With r2SCAN+rVV10, we obtain for As2O2S (#1) a bulk modulus K of 12 GPa.
With DFT-r2SCAN, we obtain for BeSc4B3O2 (#187) a ΔEf of -1.7 eV per atom.
Calculations on BaBi2O4 (R-3m) with HSE06+D3 yield a ΔEf of -1.6 eV per atom.
Calculations on cadmium zinc arsenide (CdZnAs4) (#76) with DFT-HSE06 yield a calculated direct band gap of 1.57 eV.
With DFT-r2SCAN, we obtain for lutetium copper oxide (LuCuO2) (#62) a bulk modulus K of 126 GPa.
With DFT-r2SCAN, we obtain for MnSi3C2N2 (#115) a maximum local moment m_max of 3.64 μ_B, a μ_0M_s of 0.00 T and an energy by which FM order is favored over the best competing order of -502 meV per magnetic atom.
With r2SCAN+rVV10, we obtain for zinc indium sulfide (ZnIn2S4) (#160) a bulk modulus K of 52 GPa.
With DFT-r2SCAN, we obtain for α-Cr (no spin) a volume of 11 Å³ per atom. In experiments on Cr (Im-3m), the volume is 11.99 Å³/atom (diffraction).
With DFT-HSE06, we obtain for cesium gadolinium sulfide (CsGdS2) (#194) a calculated electronic band gap of 3.1 eV.
Calculations on Sn5TeS4 (#36) with phonons at Γ and the response to a field (r2SCAN) yield a low-frequency dielectric constant used as input to AMSET of 26.8 and an effective polar optical phonon energy of 25 meV.
Calculations on a (211)-oriented surface of intermetallic AuBe2 (#139) with DFT-PBEsol yield a surface energy per unit area of 1.4 J/m2.
With r2SCAN+U, we obtain for molybdenum oxide (MoO) (#131) a net magnetic moment μ of 0.0 μ_B/atom.